Simulation summary

Task: estimate the DFT-PBEsol result for Li2TaVO6 (R3, no. 146) (remark: doubtful).
Answer: mean electron effective mass 2.02 m_e

Q: What does MACE-MPA-0 (machine-learned potential) give for Mg5S3Se2 (R3m, no. 160)?
A: The volume is 24.9 Å³/atom.

Q: What does MACE-MPA-0 (machine-learned potential) give for Hf3Zr4Pb (Pmm2, no. 25)?
A: The shear modulus (Hill average) is 36.99 GPa and the Young's modulus (Hill average) is 98.88 GPa.

Task: estimate the PW91 result for BeY2As2Te (P-6m2).
Answer: computed band gap 0.90 eV

Task: estimate the DFT (LDA) result for RuPtNi2Ge4 (Pm, no. 6) (biaxially strained by +1.5% in the (010) plane).
Answer: volume 14.0 Å³/atom

Task: estimate the DFT-PBE result for TlAg3Se2 (C2/m, no. 12) (biaxially strained by -2.4% in the (001) plane) (remark: doubtful: the gap is so narrow that the bands may be inverted).
Answer: hole mass (harmonic mean over directions) 0.315 m_e

Task: estimate the PET-MAD-S 1.6 (machine-learned potential) result for SrCu2Ga (R-3m, no. 166) (+1% uniaxial deformation along [0001], cell otherwise fixed).
Answer: energy relative to the unstrained cell 0.432 meV/atom and uniaxial stress, positive in tension 0.600 GPa

Q: What does DFT (LDA) give for α-Ta2C (P-3m1, no. 164) ((0001) in-plane biaxial strain of +2.4%, no out-of-plane cell relaxation)?
A: The lowest optical phonon at the zone centre (negative if imaginary) is 121.4 cm⁻¹.

Q: What does DFT-PBE give for a nanosheet of LiCuBr2 (uniaxial strain εyy = +1%, y in-plane and ⊥ shortest lattice vector)?
A: The energy relative to the unstrained cell is 0.173 meV/atom and the uniaxial stress, positive in tension is 0.155 N/m.

Task: estimate the GFN1-xTB (tight binding) result for NbWMo2Se8 (P-6m2, no. 187) (-1.5% uniaxial strain parallel to [1-100]) (remark: doubtful: it relaxed to a cell whose proportions differ from the given one's by over 8%).
Answer: computed band gap 0.00 eV

Task: estimate the PET-OMat-S (machine-learned potential) result for Na2MgSe2 (Ibam, no. 72) (+2.4% uniaxial strain parallel to [001]).
Answer: volume 26.5 Å³/atom

Task: estimate the HSEsol result for AgTaO3 (Pm-3m).
Answer: computed band gap 3.34 eV

Task: estimate the DFT-PBE result for Zn3PBi (Pmm2, no. 25) (biaxially strained by +1.6% in the (001) plane).
Answer: volume 23.1 Å³/atom

Q: What does WC give for Cu3Sn4O12 (Im-3) (remark: doubtful: it includes the strain energy of another functional's geometry)?
A: The formation energy is -1.22 eV/atom.

Q: What does DFT-PBE give for NbHf3O8 (P2/m, no. 10) (+1% uniaxial strain parallel to [010])?
A: The energy relative to the unstrained cell is 1.234 meV/atom and the uniaxial stress, positive in tension is 3.269 GPa.

Task: estimate the DFT-PBE result for Cd3ZnSe4 (Cm, no. 8) (biaxially strained by -2% in the (010) plane).
Answer: computed band gap 0.78 eV

Task: estimate the MACE-MPA-0 (machine-learned potential) result for RuCoNiAl6 (P3m1, no. 156).
Answer: volume 15.7 Å³/atom

Q: What does DFT-PBEsol give for Ag6InSn (P4/mmm, no. 123)?
A: The formation energy is -0.04 eV/atom.

Q: What does PET-MAD-S 1.6 (machine-learned potential) give for Pt7PdGeSi7 (Pm, no. 6) (biaxially strained by +3% in the (001) plane)?
A: The volume is 15.7 Å³/atom.

Task: estimate the DFT-PBE result for Si3Ge (P-4m2, no. 115).
Answer: volume 21.1 Å³/atom

Q: What does MACE-MPA-0 (machine-learned potential) give for Zr2HfO6 (P-3m1, no. 164) (under 10 GPa pressure)?
A: The volume is 10.8 Å³/atom.

Q: What does DFT-r2SCAN give for AgAlS2 (P3m1, no. 156) (remark: doubtful: it includes the strain energy of another functional's geometry)?
A: The energy relative to the I-42d structure is 74.12 meV/atom.

Q: What does PET-OMat-S (machine-learned potential) give for cubic WO3 (biaxially strained by +1.6% in the (110) plane)?
A: The volume is 14.6 Å³/atom.
When unstrained WO3 (P21/c) is measured, the volume is 13.24 Å³/atom (diffraction).

Q: What does DFT-PBEsol give for 3C-SiC (F-43m, no. 216) (-1% uniaxial strain parallel to [001])?
A: The lowest optical phonon at the zone centre (negative if imaginary) is 804.9 cm⁻¹.

Task: estimate the SevenNet-0 (machine-learned potential) result for K4AgAuBi2 (C2/m, no. 12).
Answer: volume 36.0 Å³/atom

Task: estimate the PET-OMat-S (machine-learned potential) result for SnZnTe2 (R-3m, no. 166).
Answer: shear modulus (Hill average) 15.06 GPa, Young's modulus (Hill average) 40.56 GPa, elastic constant C11 64.70 GPa, elastic constant C12 35.63 GPa, elastic constant C13 31.47 GPa and elastic constant C33 71.14 GPa

Task: estimate the DFT-PBE result for BaTiO3 (Pm, no. 6) (biaxially strained by +1% in the (001) plane).
Answer: energy relative to the unstrained cell 1.621 meV/atom and mean in-plane stress, positive in tension 0.718 GPa

Task: estimate the HSE06@PBE result for Ca2MgCdN2I2 (Cmm2, no. 35).
Answer: computed band gap 1.67 eV

Q: What does PBE+D3(BJ) give for Ga4TeSeS2 (P3m1, no. 156)?
A: The formation energy is -0.54 eV/atom.

Q: What does DFT-PBEsol give for rock-salt ZrC (Fm-3m)?
A: The bulk modulus is 238 GPa.
Measurements on it find a bulk modulus of 223 GPa (cubic, polycrystal, 293 K).

Task: estimate the CHGNet 0.3.0 (machine-learned potential) result for NbAs (I4_1md, no. 109) (biaxially strained by -2.4% in the (001) plane).
Answer: energy relative to the unstrained cell 10.10 meV/atom and mean in-plane stress, positive in tension -3.692 GPa

Q: What does DFT-r2SCAN give for Ru5Cu2Al7 (P4/mmm, no. 123) (biaxially strained by +0.8% in the (001) plane) (remark: doubtful: the average over energy may be far from the value at the Fermi level itself, and can even change the other way)?
A: The density of states within about 0.4 eV of the Fermi level is 0.440 states/eV per atom.